compound & space group & system & theory & mean atomic volume [Å3/atom] & measured \\
\hline
Ta3Ru & P4/mmm & -1.5% biaxial strain in the (001) plane & MACE-MPA-0 (machine-learned potential) & 16.8 & - \\
Ga3Al2PSb4 & R3m & -2.4% uniaxial strain along [11-20] & r²SCAN & 27.1 & - \\
Mg3 Se2 Te1 & Immm & (010) plane strained biaxially by +1% & WC & 23.0 & - \\
Al2 Mg2 Te5 & P$\bar{3}$m1 & - & rev-vdW-DF2 & 30.1 & - \\
LiHg2GaSe4 & I-4 & - & HSE06 & 26.2 & - \\
L12 titanium trialuminide & - & - & PBEsol & 15.4 & - \\
rhodium & - & uniaxially strained by -1.2% along [111] & PET-MAD-S 1.6 (machine-learned potential) & 13.7 & unstrained Rh (Fm-3m): volume 13.75 Å³/atom (diffraction) \\
Nb4Co3Ni3Cu2 & Pm & - & HSE06 & 12.7 & - \\
Al1 As2 Ga1 In2 P2 & P1 & - & PBEsol & 24.0 & - \\
cubic quadruple perovskite SrMn$_7$O$_{12}$ & - & (001) plane strained biaxially by -2% & PBEsol & 9.7 & - \\
Al5 Ni3 Pt2 & C2/m & - & PBEsol & 12.8 & - \\
Au1 Br2 I3 Tl2 & P$\bar{1}$ & - & HSE06 & 40.9 & - \\